Computed values

Task: estimate the PET-MAD-S 1.6 (machine-learned potential) result for In2Ga2PAs3 in R3m.
Answer: atomic volume 25.0 Å³ per atom

Q: What does PET-OMat-S (machine-learned potential) give for the titanium zirconium nitride TiZrN2 in #12?
A: The atomic volume is 11.0 Å³ per atom.

Q: What does GGA-PBEsol give for VTiSiGe in #47 (2:2 superlattice)?
A: The atomic volume is 14.2 Å³ per atom.

Task: estimate the GGA-PBEsol result for the gallium aluminum phosphide GaAlP2 in #26.
Answer: atomic volume 20.3 Å³ per atom

Task: estimate the r²SCAN result for the palladium lead germanide Pd2PbGe in #31.
Answer: atomic volume 18.7 Å³ per atom

Q: What does SevenNet-0 (machine-learned potential) give for MnP-type RhSi?
A: The atomic volume is 14.0 Å³ per atom.
In experiments on RhSi (P21/c), the volume is 13.04 Å³/atom (diffraction).

Task: estimate the GGA-PBE result for the sodium lithium tantalum oxide NaLiTa2O6 in #146.
Answer: atomic volume 11.6 Å³ per atom

Task: estimate the r²SCAN result for Cs2Ta2Se3S3 in P3m1 (1 + 1 superlattice).
Answer: atomic volume 30.4 Å³ per atom

Task: estimate the PET-OMAD-S (machine-learned potential) result for Sn2CSi in #115.
Answer: atomic volume 21.0 Å³ per atom

Q: What does MACE-MPA-0 (machine-learned potential) give for the palladium nickel platinum germanide Pd2NiPtGe4 in #6 (2:2 superlattice)?
A: The atomic volume is 15.9 Å³ per atom.

Q: What does DFT-LDA give for InGaB2P2Sb2 in P3m1 (3 + 3 superlattice)?
A: The atomic volume is 19.8 Å³ per atom.

Task: estimate the GFN1-xTB (tight binding) result for GaAlPAs in #160.
Answer: atomic volume 22.2 Å³ per atom

Q: What does Stillinger-Weber (force field) give for Zn2STe in #115?
A: The atomic volume is 24.2 Å³ per atom.

Task: estimate the CHGNet 0.3.0 (machine-learned potential) result for chalcopyrite ZnGeP2.
Answer: atomic volume 20.5 Å³ per atom
As measured, it has a volume of 20.05 Å³/atom (diffraction).

Task: estimate the MACE-MPA-0 (machine-learned potential) result for the strontium titanium oxide SrTiO3 in #99.
Answer: atomic volume 12.3 Å³ per atom
Experiment gives SrTiO3 (Pm-3m) a volume of 11.85 Å³/atom (diffraction).

Task: estimate the PET-OMat-S (machine-learned potential) result for In4P2SbAs in #115 (2:2 superlattice).
Answer: atomic volume 29.6 Å³ per atom

Task: estimate the PBE+rVV10L result for Ca2TeSe in #123 (1:1 superlattice).
Answer: atomic volume 29.2 Å³ per atom

Task: estimate the PET-OMat-S (machine-learned potential) result for Pd2SiGe in #26 (1:1 superlattice).
Answer: atomic volume 15.9 Å³ per atom

Q: What does MACE-MPA-0 (machine-learned potential) give for CoNiSSe in P3m1 (3 + 3 superlattice)?
A: The atomic volume is 14.2 Å³ per atom.

Q: What does rev-vdW-DF2 give for Sn2Ge2SeSTe2 in Pm (1 + 1 superlattice)?
A: The atomic volume is 27.6 Å³ per atom.

Q: What does GGA-PBE give for the Cu-Co-Ni-Sn compound Cu4CoNiSn2 in #38 (1:1 superlattice)?
A: The atomic volume is 13.9 Å³ per atom.

Q: What does PET-OMat-S (machine-learned potential) give for PbSnGe2P2As2 in #8 (2:2 superlattice)?
A: The atomic volume is 22.5 Å³ per atom.

Q: What does GGA-PBEsol give for B1 CaSe?
A: The atomic volume is 25.4 Å³ per atom.

Q: What does GGA-PBEsol give for CoNiGe4 in R-3m?
A: The atomic volume is 14.8 Å³ per atom.